DFT results

We ran r2SCAN+rVV10 on LaCrCl₂F₄ [I4/mmm, #139] and found that its net magnetization is 0.4 μ_B/atom.
We ran DFT (LDA) on the (100) surface of PuRu₂Si₂ [I4/mmm, #139] (6.1 Å film) and found that its net magnetization is 1.0 μ_B/atom.
When the (10-10) surface of MoCo₅ [P-62m, #189] (11.3 Å film) is calculated with HSEsol, the net magnetization is 1.5 μ_B/atom.
When Fe2Mo [P63/mmc] is calculated with DFT-r2SCAN, the net magnetization is 1.8 μ_B/atom.
When the (111) surface of Ti₆Ga₂C [Fm-3m, #225] (18.7 Å film) is calculated with DFT-r2SCAN, the net magnetization is 0.4 μ_B/atom.
We ran DFT-PBEsol on the (10-10) surface of Mn2Ga2Ge [P-3m1] (3.5 Å film) and found that its net magnetization is 1.2 μ_B/atom.
We ran vdW-DF-C09 on the (11-20) surface of Co₂NiCu [P3m1, #156] (7.4 Å film) and found that its net magnetization is 1.0 μ_B/atom.
We ran DFT-PBEsol on Fe₂Co₂Al [R-3m, #166] and found that its net magnetization is 1.5 μ_B/atom.
We ran DFT-PBEsol on the (11-20) surface of Na₂TaVSe₄ [P-6m2, #187] (3.5 Å film) and found that its net magnetization is 0.2 μ_B/atom.
We ran HISS on ErTiGe [P4/nmm, #129] and found that its net magnetization is 1.2 μ_B/atom. Experiment gives it a saturation moment per atom of 2.767 μB (polycrystal, in a saturating field, 2 K, magnetisation isotherm up to 7 T).
When the (101) surface of RhCo4 [I4/mmm] (10.1 Å film) is calculated with DFT-PBEsol, the net magnetization is 1.5 μ_B/atom.
We ran DFT-PBEsol on the (10-11) surface of CoNi [R-3m, #166] (8.5 Å film) and found that its net magnetization is 1.2 μ_B/atom.
We ran HSE12s on a thin (001)-oriented layer of CeTeCl (about 8 Å thick, with S for the outermost Te) and found that its net magnetization is 0.3 μ_B/atom.
We ran DFT-HSE06 on a (001) film of HfVO4 (about 10 Å thick ({110} on the underlying tetragonal axes)) and found that its net magnetization is 0.2 μ_B/atom.
We ran r2SCAN+rVV10 on Mn₄AuC₂As [P-6m2, #187] and found that its net magnetization is 1.3 μ_B/atom.
We ran DFT-PBEsol on Lu₂V₃O₈ [C2/m, #12] and found that its net magnetization is 0.4 μ_B/atom.
We ran BLYP on the (010) surface of Sc2MnFeCGe2 [Cm] (7.3 Å film) and found that its net magnetization is 0.3 μ_B/atom.
We ran DFT-PBEsol on the (111) surface of Cr [Pm-3n, #223] (4.2 Å film) (remark: doubtful) and found that its net magnetization is 0.9 μ_B/atom.
When a thin (100)-oriented layer of WCo₂Ni (about 9 Å thick ({110} on the underlying tetragonal axes), with Fe for the outermost Co) is calculated with DFT-PBEsol, the net magnetization is 0.5 μ_B/atom.
When the (100) surface of UCuPO [P4/nmm, #129] (5.6 Å film) is calculated with DFT-r2SCAN, the net magnetization is 0.5 μ_B/atom.
We ran DFT-HSE06 on the (101) surface of Pt4NiAg [P4/mmm] (8.0 Å film) and found that its net magnetization is 0.4 μ_B/atom.
We ran DFT-PBEsol on PtNi₂ [Cmcm, #63] and found that its net magnetization is 0.6 μ_B/atom.
When the (100) surface of YbFe₄Ge₂ [P4₂/mnm, #136] (7.1 Å film) is calculated with PBEsol+SOC (remark: 4f moments left out), the net magnetization is 0.8 μ_B/atom.
When Co₂Cu₂Al [I4/mmm, #139] is calculated with BEEF-vdW, the net magnetization is 0.3 μ_B/atom.
When the (101) surface of LaCoSb₂ [P4/nmm, #129] (8.0 Å film) is calculated with DFT-r2SCAN, the net magnetization is 0.3 μ_B/atom.
When ScHfIrCo [F-43m, #216] is calculated with TASK, the net magnetization is 0.3 μ_B/atom.
We ran HSEsol on NiC4N2H8O4 [C2/m] and found that its net magnetization is 0.1 μ_B/atom.
When the (001) surface of K₂IrBr₆ [C2/m, #12] (11.9 Å film) is calculated with DFT-r2SCAN, the net magnetization is 0.1 μ_B/atom.
We ran HSE06+D3(BJ) on an ultrathin sheet of Cr₂Te₂BrI [Pmm2, #25] (2 layers) and found that its net magnetization is 1.0 μ_B/atom.
When a thin (010)-oriented layer of MgNi₅ (about 11 Å thick, with Pt for the outermost Ni) is calculated with DFT-r2SCAN, the net magnetization is 0.3 μ_B/atom.
When a thin (110)-oriented layer of GdCu (about 12 Å thick, with In for the outermost Cu) is calculated with DFT-HSE06, the net magnetization is 3.8 μ_B/atom.
When the (001) surface of V₂MoO₆ [P4₂/mnm, #136] (12.3 Å film) is calculated with DFT-r2SCAN, the net magnetization is 0.4 μ_B/atom.